Crystal; Symmetry; System; lab value; Theory; Remark; Calculated band gap [eV]
ZnCdIn4Se8; #5; -; -; DFT (PBEsol); -; 0.76
TiSi3C4; #115; +2.4% uniaxial strain along [001]; -; rSCAN; -; 1.27
Ti4NbN5; #87; +3% biaxial strain in the (001) plane; -; DFT (r2SCAN); -; 0.00
ZrMoTi2Si4; Pmmm; -; -; BLYP; -; 0.00
GeBiSbTe4; -; 2D form, +0.5% biaxial strain in its plane; -; HSE06@PBE; -; 0.73
KLaNBr; #160; +1.6% biaxial strain in the (11-20) plane; -; rVV10; -; 1.81
Fe3CoTe4; P-4m2; -; -; rev-vdW-DF2; -; 0.00
Ga3Al3Sb5P; P3m1; -; -; DFT (PBEsol); -; 0.00
GaAlO3; #161; +0.8% biaxial strain in the (0001) plane; GaAlO3 (alloy, R-3c): band gap = 6.45 eV (film, XPS energy-loss onset); HSE06@PBE; -; 5.16
cubic HfO2; #225; -; HfO2 (amorphous): band gap = 5.7 eV (electron energy loss spectroscopy); hybrid DFT (HSE06); -; 5.50
Cd2HgS2Se; #156; at 0.5 GPa; -; HSE06@PBE; -; 0.96
PdCo2Ni; #11; +2% biaxial strain in the (100) plane; -; rSCAN; -; 0.00
As2Sb2SeTe5; Pm; -; -; DFT (PBEsol); doubtful: the k-points may have missed a band edge, or a crossing of bands; 0.18
Na3TaNb2O9; #38; -; -; rSCAN; -; 2.47
Hf2Ru3N5; I4/mmm; -; -; DFT (PBEsol); -; 0.00
VCrN2; #25; -; -; DFT (PBEsol); -; 0.00